Calculated properties

## BiCdClO$_2$ [P2$_1$/m]
HSE06+D3 results
calculated least direct gap: 4.31 eV
calculated band gap with spin-orbit coupling: 4.09 eV
density: 7.09 g/cm³
energy above competing phases: -17 meV/atom

## CuCrS2 [R3m]
r2SCAN meta-GGA results
calculated least direct gap: 1.25 eV
measured: CuCrS2 (R3m): smallest direct gap 1.21 eV (nanostructure, UV-vis-NIR absorption)

## Lu$_3$ScTe$_6$ [C2/m]
HSE06 hybrid DFT results
calculated least direct gap: 1.95 eV

## Li$_2$O$_2$Zn [P222]
HSE06 hybrid DFT results
calculated least direct gap: 4.30 eV

## sodium ferrate(VI) (Na$_2$FeO$_4$) [Fd-3m]
GGA-PBE results
calculated least direct gap: 0.85 eV

## Ag$_2$Cl$_4$Co [I-42m]
r²SCAN+U results
calculated least direct gap: 2.85 eV

## CuRbS$_6$Y$_2$ [C2/m]
HSE06 hybrid DFT results
calculated least direct gap: 1.59 eV

## CoVI5 [P-1]
r²SCAN+U+rVV10 results
calculated least direct gap: 0.91 eV

## F$_3$InMg [Pm-3m]
HSE06 hybrid DFT results
calculated least direct gap: 4.07 eV

## Al$_3$As$_3$Te$_2$Zn$_2$ [Imm2]
r²SCANh results
calculated least direct gap: 2.18 eV
density: 4.61 g/cm³
energy above competing phases: 34 meV/atom

## Cs4Rb2Br3Cl3 [I4/mmm]
HSE06 hybrid DFT results
calculated least direct gap: 6.13 eV

## LiNbO$_5$Pb$_2$ [Pmm2]
vdW-DF-cx results
calculated least direct gap: 2.51 eV

## aphthitalite (tripotassium sodium disulfate)
HSE06 hybrid DFT results
calculated least direct gap: 7.57 eV

## Fe2CrO4 [Imma]
r²SCAN+U results
calculated least direct gap: 1.72 eV

## Li3SbS4 [Pmn21]
r2SCAN meta-GGA results
calculated least direct gap: 2.68 eV

## lead aluminate (PbAl$_2$O$_4$) [Ama2]
HSE06 hybrid DFT results
calculated least direct gap: 5.03 eV

## tetralithium silicate (Li$_4$SiO$_4$) [P-42$_1$c]
HSE06 hybrid DFT results
calculated least direct gap: 7.12 eV

## Co$_2$CuO$_3$ [P3m1]
HSE06 hybrid DFT results
calculated least direct gap: 2.52 eV
density: 6.06 g/cm³

## KO$_6$U$_2$ [P4/nmm]
r²SCAN+U results
calculated least direct gap: 1.57 eV

## CsNbO$_6$Te [Imma]
GGA-PBE results
calculated least direct gap: 2.46 eV

## B$_2$BeS$_4$ [Pc]
HSEsol results
calculated least direct gap: 3.57 eV
density: 2.74 g/cm³
energy above competing phases: -16 meV/atom

## CIPa [P4/nmm]
HSE06 hybrid DFT results
calculated least direct gap: 1.92 eV

## GaTaO4 [Cmmm]
HSE06 hybrid DFT results
calculated least direct gap: 3.63 eV

## CsF$_5$Mn$_2$ [Pmmm]
HSE06 hybrid DFT results
calculated least direct gap: 5.00 eV